DFT results

1. ferroelectric NbLiO₃, substitutional In impurity at the Nb site, site fraction 1/8: HSE06 theoretical maximum bandgap in the neighbourhood of the Fermi energy 2.981 eV, theoretical gap between the highest occupied and lowest unoccupied levels 1.227 eV, net spin magnetization integrated over the cell 2 μB, max. atomic spin moment ms 0.577 μB; vs expt.: undoped NbLiO3 (R3c): band gap = 3.76 eV (powder, diffuse reflectance)
2. NbKO₃ (Pm): GGA-PBEsol theoretical maximum bandgap in the neighbourhood of the Fermi energy 1.944 eV, theoretical gap between the highest occupied and lowest unoccupied levels 1.944 eV
3. triclinic TaBiO₄: OFR2 theoretical maximum bandgap in the neighbourhood of the Fermi energy 3.059 eV, theoretical gap between the highest occupied and lowest unoccupied levels 3.059 eV; vs expt.: band gap = 2.77 eV (powder, UV-visible diffuse reflectance)
4. hexagonal GaTe (P6₃/mmc), substitutional Pt impurity at the Te site, site fraction 1/16: HSE06+D3(BJ) theoretical maximum bandgap in the neighbourhood of the Fermi energy 0.565 eV, theoretical gap between the highest occupied and lowest unoccupied levels 0.565 eV; vs expt.: GaTe (P63/mmc): smallest direct gap = 1.45 eV (film, optical transmission)
5. LaCsTe₂ (R-3m), substitutional S impurity at the Te site, site fraction 1/14: HSE06 theoretical maximum bandgap in the neighbourhood of the Fermi energy 2.412 eV, theoretical gap between the highest occupied and lowest unoccupied levels 2.412 eV
6. AgTaCl6 (R-3): r²SCAN theoretical maximum bandgap in the neighbourhood of the Fermi energy 2.227 eV, theoretical gap between the highest occupied and lowest unoccupied levels 2.227 eV
7. W₂InLiO₈ (C2/c), neutral W vacancy, supercell size: 48 atoms: PBE0 theoretical maximum bandgap in the neighbourhood of the Fermi energy 4.384 eV, theoretical gap between the highest occupied and lowest unoccupied levels 4.384 eV
8. ZnMg₅O₆ (R32), substitutional B impurity at the Zn site, site fraction 1/4: r²SCAN theoretical maximum bandgap in the neighbourhood of the Fermi energy 3.501 eV, theoretical gap between the highest occupied and lowest unoccupied levels 0.000 eV
9. Hg₃BeS₄ (Cm): HSE06 theoretical maximum bandgap in the neighbourhood of the Fermi energy 1.116 eV, theoretical gap between the highest occupied and lowest unoccupied levels 1.116 eV
10. 3R beta-CuCNS (R3m), substitutional Sn impurity at the Cu site, site fraction 1/8: HSE06 theoretical maximum bandgap in the neighbourhood of the Fermi energy 2.102 eV, theoretical gap between the highest occupied and lowest unoccupied levels 0.000 eV, net spin magnetization integrated over the cell 1 μB; vs expt.: CuCNS (β, R3m): optical gap = 3.6 eV (p-type, absorption edge at 345 nm, diffuse reflectance)
11. HP-Bi2O3 (P31c), Ge substituting for Bi (3-fold site), 1 in 16: r²SCAN theoretical maximum bandgap in the neighbourhood of the Fermi energy 1.164 eV, theoretical gap between the highest occupied and lowest unoccupied levels 1.164 eV; vs expt.: undoped Bi2O3 (phase not stated): band gap = 2.8 eV (300 K, direct)
12. BiCu₂LaO₂Se₂ (P4mm), substitutional Sb impurity at the Bi site, site fraction 1/4: M11 theoretical maximum bandgap in the neighbourhood of the Fermi energy 5.591 eV, theoretical gap between the highest occupied and lowest unoccupied levels 5.591 eV
13. CuH₃NCl (I2₁3), neutral N vacancy, supercell size: 48 atoms: sX-LDA theoretical maximum bandgap in the neighbourhood of the Fermi energy 1.541 eV, theoretical gap between the highest occupied and lowest unoccupied levels 1.111 eV, net spin magnetization integrated over the cell 1 μB, max. atomic spin moment ms 0.534 μB
14. skippenite (Bi2Se2Te) (R-3m), P substituting for Se, 1 in 14: TM theoretical maximum bandgap in the neighbourhood of the Fermi energy 0.785 eV, theoretical gap between the highest occupied and lowest unoccupied levels 0.000 eV; vs expt.: undoped Bi2Se2Te (alloy, R-3m): band gap = 0.25 eV (ARPES at 10-80 K)
15. VFr₂OF₅ (I4mm): r²SCAN theoretical maximum bandgap in the neighbourhood of the Fermi energy 3.252 eV, theoretical gap between the highest occupied and lowest unoccupied levels 3.252 eV
16. TiCaGeO₅ (C2/c), substitutional In impurity at the Ti site, site fraction 1/4: DD-r²SCANH theoretical maximum bandgap in the neighbourhood of the Fermi energy 3.934 eV, theoretical gap between the highest occupied and lowest unoccupied levels 0.797 eV, net spin magnetization integrated over the cell 1 μB, max. atomic spin moment ms 0.338 μB
17. Mg2GeO4 (Fd-3m), Ga substituting for Ge, 1 in 8: PBEsol+D3(BJ) theoretical maximum bandgap in the neighbourhood of the Fermi energy 3.327 eV, theoretical gap between the highest occupied and lowest unoccupied levels 0.000 eV; vs expt.: Mg2GeO4 (spinel, Fd-3m): optical gap = 5.1 eV (film, spectroscopic ellipsometry)
18. ZnAg₂I₄ (Pmn2₁): HSE06 theoretical maximum bandgap in the neighbourhood of the Fermi energy 3.246 eV, theoretical gap between the highest occupied and lowest unoccupied levels 3.246 eV
19. SiBi₄Te₇ (P-3m1): r²SCAN theoretical maximum bandgap in the neighbourhood of the Fermi energy 0.749 eV, theoretical gap between the highest occupied and lowest unoccupied levels 0.749 eV
20. Al₃GaPAs₃ (Amm2), substitutional Pb impurity at the Al site (next to 4 As), site fraction 1/18: LDA theoretical maximum bandgap in the neighbourhood of the Fermi energy 1.002 eV, theoretical gap between the highest occupied and lowest unoccupied levels 0.000 eV
21. In3GaAl3N7 (Cm), neutral Ga-on-Al antisite (site 3 of 3), 42-atom cell: r²SCAN theoretical maximum bandgap in the neighbourhood of the Fermi energy 1.296 eV, theoretical gap between the highest occupied and lowest unoccupied levels 1.296 eV
22. La₂SrO₄ (Cmcm), substitutional H impurity at the O site (next to 2 La and 2 Sr), site fraction 1/16: HSE06 theoretical maximum bandgap in the neighbourhood of the Fermi energy 3.688 eV, theoretical gap between the highest occupied and lowest unoccupied levels 0.000 eV
23. 6H-Ta₂Ba₄O₉ (P6₃/m), substitutional Mn impurity at the Ta site, site fraction 1/4: HSEsol theoretical maximum bandgap in the neighbourhood of the Fermi energy 1.963 eV, theoretical gap between the highest occupied and lowest unoccupied levels 1.671 eV, net spin magnetization integrated over the cell 2 μB, max. atomic spin moment ms 1.987 μB
24. Ti₄ZrS₁₀ (P-3m1), neutral antisite S on the Ti sublattice (site 2 of 2), supercell size: 45 atoms: r²SCAN0 theoretical maximum bandgap in the neighbourhood of the Fermi energy 1.587 eV, theoretical gap between the highest occupied and lowest unoccupied levels 1.587 eV